DFT (PBEsol) predicts that Ni2HfP2 (I4/mmm) has a minimum optical phonon frequency ω_min at the Γ point (imaginary modes negative) of 125.8 cm^-1. PET-OMat-S (machine-learned potential) predicts that CdCsP (P63/mmc) has a minimum optical phonon frequency ω_min at the Γ point (imaginary modes negative) of 39.43 cm^-1. DFT (PBEsol) predicts that ordered Sc0.125Al0.875N (P3m1) has a minimum optical phonon frequency ω_min at the Γ point (imaginary modes negative) of 67.19 cm^-1, a mean phonon thermal conductivity κph at a temperature of 300 K of 103.6 W/m-K, a lattice thermal conductivity perpendicular to the c axis at 300 K of 136.1 W/m-K, a κL,c(300 K) of 38.47 W/m-K and an isotopically pure lattice thermal conductivity κ_pure at 300 K, averaged over x, y and z of 103.7 W/m-K. r2SCAN+D3(BJ)-ATM gives Ruddlesden-Popper Sr2TiO4 (I4/mmm) (+1.2% shear strain between [110] and [001]) a minimum optical phonon frequency ω_min at the Γ point (imaginary modes negative) of 119.8 cm^-1, a mean high-frequency relative permittivity of 4.555 and a mean long-wavelength refractive index of 2.134. When unstrained Sr2TiO4 (I4/mmm) is measured, the electronic permittivity is 4.5 (powder, infrared reflectivity fit).